Calculated properties

Al3As2Sb in P3m1, +1% biaxial strain in the (0001) plane / RS-DDH / calculated energy band gap 1.22 eV
PtSnS₂Se in C2/m, no. 12 / rVV10 (remark: without LO-TO splitting) / maximum zone-center phonon frequency (no LO-TO splitting) 346 cm^-1
YScO₃ in Imma, no. 74 / LDA / ΔH_f -4.08 eV per atom
K3HF2 in P-3m1 / LAK / calculated minimum direct band gap 4.717 eV
SnSi2 in I-4m2 / PBEsol / minimum optical phonon frequency ω_min at the Γ point (imaginary modes negative) 61.24 cm^-1
Pb₆HgSTe₆ in R3m, no. 160 / GFN1-xTB (tight binding) / elastic stiffness constant C44 91.53 GPa / isotropic Poisson ratio (VRH) 0.300 / v_L (polycrystal) 4.039 km s⁻¹ / polycrystalline shear wave velocity 2.157 km s⁻¹ / elastic-constant Debye temperature T_D 234.8 K
AuRhIn₂ in P4/mmm, no. 123 / LDA / cell volume per atom 17.4 Å^3/atom
NbNi₅ in Cmmm, no. 65 / PBEsol / Hill shear modulus 97.32 GPa / E_Hill 255.9 GPa / isotropic Poisson ratio (VRH) 0.315 / v_L (polycrystal) 6.195 km s⁻¹ / polycrystalline shear wave velocity 3.221 km s⁻¹ / elastic-constant Debye temperature T_D 476.8 K
PbSnSeTe in Amm2, no. 38 / HSE12s / calculated energy band gap 0.28 eV
Sr₂Al₂O₅ in C2/m, no. 12 / PET-OMat-S (machine-learned potential) / cell volume per atom 13.2 Å^3/atom
SnSi₃ in Cm, no. 8 / HSE06 / ΔH_f 0.11 eV per atom
PtS₂ in P6₃mc, no. 186 / r2SCAN+D3(BJ) (remark: doubtful: two programs disagree under rVV10) / κ_L along the c axis at 300 K 3.425 W/(m·K) [measured: PtS2 (P-3m1): thermal conductivity 85.6 W/(m K) (film, 4 nm, in the basal plane, 295 K, optothermal Raman)]
Sr₂Ir₂Zn₃Cd in Pm, no. 6 / r2SCAN / mean interatomic distance between zinc and its 6 nearest neighbouring atoms 2.642 Å / mean interatomic distance between cadmium and its 6 nearest neighbouring atoms 2.702 Å
TaPt₆Al in P4/mmm, no. 123 / EAM (force field) / Hill shear modulus 43.06 GPa / E_Hill 121.3 GPa / elastic stiffness constant C11 247.1 GPa / elastic stiffness constant C12 207.8 GPa / elastic stiffness constant C13 204.2 GPa / elastic stiffness constant C33 262.6 GPa
Pt₂S₃Te in P3m1, no. 156, ε_biax = +3% in the (0001) plane / r2SCAN+D3(BJ) / calculated energy band gap 0.00 eV
W₂Mo₂Te₅Se₃ in Pm, no. 6 / rVV10 (remark: doubtful: two programs disagree under rVV10) / electron effective mass m* 0.81 m₀
In₂Al₃N₄As in R3m, no. 160 / PET-OMAD-S (machine-learned potential) (remark: without LO-TO splitting) / maximum zone-center phonon frequency (no LO-TO splitting) 743 cm^-1
BaCaLi₂Zn₂ in P3̄m1, no. 164 / PBEsol / ΔH_f -0.07 eV per atom
TbOF in P4/nmm, no. 129 / HLE17 / DOS within ~0.2 eV of E_F 1.708 states/eV per atom / near-E_F spin polarization -100 % / largest single-site spin moment (m_max) 5.635 μ_B
CsGaSbH in P3m1, no. 156 / LDA (remark: without LO-TO splitting) / maximum zone-center phonon frequency (no LO-TO splitting) 1621 cm^-1
CsScSe2 in R-3m / PBEsol (remark: without LO-TO splitting) / maximum zone-center phonon frequency (no LO-TO splitting) 266 cm^-1
Mn₄Pd₄Ge in I4/mmm, no. 139, at the lattice parameters of Ag₄Pd₄Ge / r2SCAN / DOS within ~0.2 eV of E_F 0.459 states/eV per atom / near-E_F spin polarization -27.98 % / largest single-site spin moment (m_max) 4.241 μ_B
ScRhNi₂ in P4/mmm, no. 123, at the lattice parameters of ScRhPt₂ / LDA / DOS within ~0.2 eV of E_F 1.340 states/eV per atom / average v_F 2.317 10⁵ m/s / near-E_F spin polarization -20.46 % / largest single-site spin moment (m_max) 0.300 μ_B
Sn₂AsS in R3̄m, no. 166 / HSE06 / DOS within ~0.2 eV of E_F 0.431 states/eV per atom
YPdAgGe₂ in I4̄m2, no. 119 / HSE06 / ΔH_f -0.68 eV per atom
Ge4Sn2S4TeSe in Cm / HSE06 / cell volume per atom 24.1 Å^3/atom
quartz (SiO₂) in P3₂21, no. 154, ε_biax = -2% in the (0001) plane / non-SCC DFTB (tight binding) / cell volume per atom 11.8 Å^3/atom [measured: unstrained SiO2 (P3121): volume 12.56 Å³/atom (diffraction)]
Ca₂CdH₆ in Fm3̄m, no. 225 / PBEsol (remark: without LO-TO splitting) / maximum zone-center phonon frequency (no LO-TO splitting) 1311 cm^-1
La₃YSb₄ in Cmmm, no. 65 / HSE06 / elastic-constant Debye temperature T_D 242.9 K
SnGe in C2/m, no. 12, under 8 GPa pressure / HSEsol / calculated minimum direct band gap 0.695 eV
Ca₂OS in R3̄m, no. 166 / PBEsol / hole effective mass m_h* harmonically averaged over directions 0.580 m₀ / Hill shear modulus 49.26 GPa / E_Hill 122.6 GPa / elastic stiffness constant C11 135.9 GPa / elastic stiffness constant C12 55.36 GPa
SrCd₂Br₅Cl in Cm, no. 8 / PBEsol / electron effective mass m* 0.37 m₀